First-principles data

rhombohedral PbBaBr in R3̄m | rev-vdW-DF2 | volume: 37.4 Å³/atom
CdGe2Br6 in C2/m | rev-vdW-DF2 | onset of strong absorption (10 per μm): 3.135 eV | reflectance at 589 nm: 21.66 % | refractive index at 589 nm: 2.741 | extinction coefficient at 589 nm: 0.000 | refractive index at 193 nm: 0.849 | extinction coefficient at 193 nm: 1.290
tetragonal PbBaO₂ in P4/mmm | DFT (LDA) | volume: 18.3 Å³/atom
monoclinic Pd₄Pt₃Co in C2/m | DFT (r2SCAN) | net magnetic moment: 0.56 μB/atom
trigonal Cu₅NiCo₄ in P3m1 | HISS | computed band gap: 0.00 eV
tetragonal ZnPdLa₂Sb₂O₂ in P4̄m2 | BLYP | density of states within about 0.2 eV of the Fermi level: 0.295 states/eV per atom
V2Ni3Pd3 in Fmmm, on the lattice of V2Pd3Au3 | DFT (r2SCAN) (remark: doubtful) | bulk modulus: 46 GPa
Sc2CuAgTe4 in Ima2 | r2SCAN-L (remark: doubtful: it includes the strain energy of another functional's geometry) | formation energy: -0.85 eV/atom
orthorhombic CrAg₂Se₂F in Pmmn, FM state | DFT (r2SCAN) | lattice constant a: 3.691 Å | lattice constant b: 4.970 Å | lattice constant c: 12.00 Å | density: 6.709 g/cm³ | mean distance to the nearest neighbour: 2.500 Å
Ba3Mg2Cu2Sb4 in P-3m1 | DFT-PBEsol | lowest optical phonon at the zone centre (negative if imaginary): 39.65 cm⁻¹
InSnS3 in C2/m, on the lattice of InGeS3 | r2SCAN+D3(BJ) | computed band gap: 1.19 eV
monoclinic SbBiTe₃ in C2/m | r2SCAN+D3(BJ) | mean distance from the Bi site to its 5 nearest neighbours: 3.129 Å
tetragonal Ca₂Cs₂PAs in P4mm | DFT (LDA) | computed band gap: 1.53 eV
orthorhombic C₂N₂Se in Cmce, at p = 6 GPa | HSE06+D3(BJ) | volume: 15.6 Å³/atom; vs measured: C2N2Se (Pbca) at ambient pressure: volume 18.94 Å³/atom (200 K, diffraction)
tetragonal ThSe₂ (thorium diselenide) in P4/nmm | PBEsol+SOC | density of states within about 0.2 eV of the Fermi level: 0.198 states/eV per atom
monoclinic FeMn₃B₃C in Pm | DFT-PBEsol | volume: 7.8 Å³/atom
orthorhombic Pd₃Au in Cmmm, at p = 4.5 GPa | DFT (r2SCAN) | lattice constant a: 5.556 Å | lattice constant b: 7.884 Å | lattice constant c: 2.776 Å | density: 14.10 g/cm³ | mean distance to the nearest neighbour: 2.776 Å | shortest distance from Au to its first shell of neighbours: 2.776 Å
BaCa3O4 in Pm-3m, on the lattice of SrCa3O4 | hybrid DFT (HSE06) | mean distance to the nearest neighbour: 2.456 Å | mean distance from the Ba site to its 6 nearest neighbours: 2.456 Å
cubic gallium(III) nitride | mTASK | mean electron effective mass: 0.17 m_e; vs measured: electron mass 0.15 m_e (zincblende, band edge)
orthorhombic PtTbC₂ in Amm2 | DFT-PBEsol | lattice constant a: 3.593 Å | lattice constant b: 4.692 Å | lattice constant c: 6.431 Å | density: 11.58 g/cm³ | mean distance to the nearest neighbour: 1.883 Å | shortest distance from C to its first shell of neighbours: 1.373 Å
tetragonal ErAsO₄ in I4₁/a | MACE-MPA-0 (machine-learned potential) | volume: 11.9 Å³/atom
InGaAlSb3 in I4mm | vdW-DF-cx | computed band gap: 0.00 eV
Mn2Al in I4/mmm, +1% biaxial strain in the (110) plane | WC | density of states within about 0.2 eV of the Fermi level: 0.954 states/eV per atom | mean Fermi velocity: 2.082 10⁵ m/s
Cs4MgCdSn2 in C2/m | PET-MAD-S 1.6+D3(BJ) (machine-learned potential) | lowest optical phonon at the zone centre (negative if imaginary): 32.49 cm⁻¹
orthorhombic Al₂PtPdLu₄ in Pmm2 | DFT (r2SCAN) | volume: 21.9 Å³/atom
triclinic C₈H₈ClNO₆ in P1̄, at p = 4 GPa | r2SCAN+D3(BJ) (remark: doubtful) | hole mass (harmonic mean over directions): 3.013 m_e
KNbN2 in Fd-3m | PET-MAD-S 1.6+D3(BJ) (machine-learned potential) | bulk modulus: 98 GPa
tetragonal Ni₂TaZrSi₄ in P4mm | DFT (r2SCAN) | density of states within about 0.2 eV of the Fermi level: 0.373 states/eV per atom | spin polarisation near the Fermi level: -3.35 % | largest spin moment on one atom: 0.424 μB
triclinic C₄Cl₄S₃ in P1̄, at p = 1.5 GPa | GLLB-SC | hole mass (harmonic mean over directions): 4.736 m_e
tetragonal CrSn₂Te₂F₂ in P4̄m2, +4.5% biaxial strain in (001), no Poisson relaxation | hybrid DFT (HSE06) (remark: not the ground state) | net magnetic moment: 0.00 μB/atom
tetragonal W₈Ti in I4/mmm | DFT (r2SCAN) | density of states within about 0.2 eV of the Fermi level: 0.320 states/eV per atom
orthorhombic Ti₂Ta in Cmmm | SevenNet-l3i5 (machine-learned potential) (remark: doubtful: it relaxed to a cell whose proportions differ from the given one's by over 8%; without LO-TO splitting) | highest zone-center phonon frequency: 142 cm-1